Calculated properties

1. gamma′-TiCo₃: PBE magnetic moment per atom 0.67 μB/atom
2. tetragonal Zr₃Si₅C₈ (space group P4̄), ε_biax = +1% in the (100) plane: MS2 mean atomic volume 12.5 Å³ per atom
3. cubic SrClI (space group F4̄3m): PBE (remark: without LO-TO splitting) maximum zone-center phonon frequency (no LO-TO splitting) 117 1/cm
4. bct C (space group I4/mmm): PBE incompressibility 386 GPa [lab value: C (diamond, Fd-3m): bulk modulus = 443 GPa]
5. alpha-MgH2 (space group P42/mnm), at 4 GPa: PBE a-axis length 4.389 Å, c-axis length 2.972 Å, ρ_calc 1.527 g/cm^3, mean distance to the closest neighbouring atom 1.889 Å, shortest Mg–X distance (X in the first shell) 1.889 Å, maximum first-shell Mg–neighbour separation r_max 1.920 Å [lab value: MgH2 (P42/mnm) at ambient pressure: density = 1.44 g/cm³; MgH2 (α, rutile type, P42/mnm) at ambient pressure: a = 4.503, c = 3.012 Å]
6. GeO2 (space group Fm-3m): PBE+D3(BJ) E − E_rutile 653.9 meV/atom
7. monoclinic Co₃Bi₂S₂ (space group C2/m): PBE density of states N(E) averaged over approximately E_F ± 0.4 eV 0.685 states/eV per atom, spin polarisation in the vicinity of the Fermi level -12.98 %, max. atomic spin moment m_s 0.472 Bohr magnetons
8. tetragonal MgSnS₂ (space group P4mm): rev-vdW-DF2 hole effective mass m_h* harmonically averaged over directions 0.727 m_0